As1 Ga2 In1 N2 in #156, neutral N vacancy defect (next to 4 Ga), 48-atom simulation cell by r2SCAN meta-GGA → mean outward displacement of first-shell atoms from the defect site -0.172 Å, maximum displacement of a host atom from its unrelaxed position 0.940 Å
HfTi2Al4 in I4/mmm, (101) surface, 8.3 Å film by HISS → DOS near E_F (about ±0.2 eV) 0.431 states/eV per atom
Cd2 Cu1 Ga1 Se4 in #42 by GGA-PBEsol (remark: doubtful: the gap is so narrow that the bands may be crossed or inverted) → calculated band-gap energy 0.14 eV
CsCl-type TiRu by GGA-PBEsol → enthalpy of formation -0.74 eV per atom [lab value: formation enthalpy -154 kJ/mol (calorimetry)]
Cr4 S8 Sn1 in #216, (001) surface plane, 10.0 Å thick film by GGA-PBEsol → net magnetization 0.88 Bohr magnetons per atom
Ba2CrNbO6 in Fm-3m by DD-r2SCANH (remark: not the ground state) → calculated band-gap energy 3.76 eV
Mn1 Pt2 Zr1 in #139, (100) surface plane, 10.0 Å thick film by GGA-PBEsol → DOS near E_F (about ±0.2 eV) 0.818 states/eV per atom, spin polarization near the Fermi level -33.52 %, maximum local spin moment 4.174 Bohr magnetons
Al1 Nb1 Ru2 in #225 by GGA-PBEsol → DOS near E_F (about ±0.4 eV) 0.118 states/eV per atom